27R-silicon carbide, -1.6% (0001) biaxial strain; DFT-r2SCAN; a-axis lattice constant: 3.029 angstrom; c-axis lattice parameter: 68.20 angstrom; ρ: 3.318 g/cm^3; ⟨d_NN⟩: 1.862 angstrom; shortest bond length from Si to its first coordination sphere: 1.861 angstrom; maximum first-shell Si–neighbour separation r_max: 1.890 angstrom [measured: unstrained SiC (27R, R3m): a = 3.08, c = 68 Å, density 3.21 g/cm³]
Li2BaP2 (space group I4/mmm); DFT-HSE06; a-axis lattice constant: 4.424 angstrom; c-axis lattice parameter: 10.07 angstrom; ρ: 3.592 g/cm^3; ⟨d_NN⟩: 2.618 angstrom
InNiSn intermetallic (space group F-43m, cubic); DFT-r2SCAN; a-axis lattice constant: 6.168 angstrom; ρ: 8.272 g/cm^3; ⟨d_NN⟩: 2.671 angstrom
CaPbF6 (space group Fm-3m), at 8 GPa; DFT-r2SCAN; a-axis lattice constant: 8.323 angstrom; ρ: 4.162 g/cm^3; ⟨d_NN⟩: 2.039 angstrom; shortest bond length from F to its first coordination sphere: 2.025 angstrom; maximum first-shell F–neighbour separation r_max: 2.137 angstrom; dilatation ΔV/V: -10.04 % [measured: CaPbF6 (Fm-3m) at ambient pressure: a = 8.476 Å (diffraction)]
VRuAu2 intermetallic (space group P4/mmm, tetragonal); DFT-r2SCAN (remark: doubtful: two programs disagree under PBEsol); a-axis lattice constant: 3.861 angstrom; ⟨d_NN⟩: 2.730 angstrom
sodium lithium tantalum sulfide (NaLiTa2S4) (space group P-3m1, trigonal); DFT-r2SCAN; a-axis lattice constant: 3.369 angstrom; c-axis lattice parameter: 13.53 angstrom; ρ: 6.492 g/cm^3; ⟨d_NN⟩: 2.538 angstrom
SrRhSn (space group P4/nmm); DFT-r2SCAN; a-axis lattice constant: 4.546 angstrom; c-axis lattice parameter: 7.502 angstrom; ρ: 6.623 g/cm^3; ⟨d_NN⟩: 2.878 angstrom; shortest bond length from Sr to its first coordination sphere: 3.274 angstrom; maximum first-shell Sr–neighbour separation r_max: 3.348 angstrom
TaNbWMo (space group P4mm); DFT-r2SCAN; a-axis lattice constant: 3.219 angstrom; c-axis lattice parameter: 6.450 angstrom; ρ: 13.76 g/cm^3; ⟨d_NN⟩: 2.787 angstrom [measured: TaNbWMo (bcc, Im-3m): density 13.75 g/cm³ (as-cast, near-equiatomic)]